DFT results

## PtSe4 (space group P21/c)
r²SCAN+rVV10 results
Fermi-level density of states g(E<sub>F</sub>) in the presence of SOC: 0.21 per eV per atom

## Pt<sub>2</sub>Li<sub>5</sub>H<sub>9</sub> (space group I4/mcm), electrons
r²SCAN + spin-orbit coupling results
remark: The undoped crystal's own electrons and holes change the coefficient by 10 μV/K or more up to 10¹⁸ per cm³ at 300 K, up to 10¹⁹ at 600 K and up to 10²⁰ at 900 K, and the second set's often at heavier doping and lower temperature too. Those values hang on the gap, and on giving electrons and holes the same relaxation time. r2SCAN usually makes a gap too narrow. HSE06 gives these bands a gap of 0.78 eV
thermoelectric power (TEP) at 900 K with doping of 1e+18 per cubic centimetre: -108 μV K⁻¹
thermoelectric power (TEP) at 900 K with doping of 1e+19 per cubic centimetre: -125 μV K⁻¹
thermoelectric power (TEP) at 900 K with doping of 1e+20 per cubic centimetre: -138 μV K⁻¹

## BiCuSr (space group P6<sub>3</sub>/mmc)
r²SCAN+rVV10 results
remark: may be too low, without LO-TO splitting
highest phonon frequency ω<sub>max</sub>: 170 cm⁻¹

## C<sub>10</sub>H<sub>12</sub>O<sub>14</sub>Y<sub>2</sub> (space group P-1)
r²SCAN+rVV10 results
highest phonon frequency ω<sub>max</sub>: 3505 cm⁻¹
maximum ω<sub>LO</sub>(Γ): 3505 cm⁻¹
arithmetic mean of the phonon frequencies: 959 cm⁻¹
Debye temperature from the mean phonon frequency: 1840 K
width of the widest forbidden frequency range between phonon bands: 1319 cm⁻¹
zero-point vibrational energy (ZPVE): 178.4 meV per atom

## Eu2VO4 (space group C2/m)
r²SCAN+U results
net spin moment: 2.14 μ_B/atom

## alpha-copper iodate
r²SCAN and HSE06 results
electronic contribution to the dielectric constant: 3.91
ionic dielectric constant: 3.99
refraction index: 1.98
Δn: 0.197
reflectance R (hν < E<sub>g</sub>): 0.108
optical polarizability: 15.5 Å³ per formula unit
expt.: refractive index 1.88 (α, single crystal, at 589 nm, least principal value)

## cobalt antimony sulfide (CoSbS) (space group P2<sub>1</sub>3)
DFT (r2SCAN) results
highest phonon frequency ω<sub>max</sub>: 355 cm⁻¹
maximum ω<sub>LO</sub>(Γ): 355 cm⁻¹
arithmetic mean of the phonon frequencies: 227 cm⁻¹
Debye temperature from the mean phonon frequency: 435 K
width of the widest forbidden frequency range between phonon bands: 44 cm⁻¹
zero-point vibrational energy (ZPVE): 42.1 meV per atom
expt.: CoSbS (orthorhombic Pbca): Debye temperature 426 K (single crystal, calorimetric, heat capacity)

## Y<sub>3</sub>NaSiS<sub>7</sub> (space group P6<sub>3</sub>)
DFT (r2SCAN) results
remark: signs depend on the cell's orientation
piezoelectric stress constant (e<sub>14</sub>): -0.12 C m⁻²
piezoelectric stress constant (e<sub>15</sub>): -0.23 C m⁻²
piezoelectric stress constant (e<sub>31</sub>): -0.27 C m⁻²
piezoelectric stress constant (e<sub>33</sub>): 1.98 C m⁻²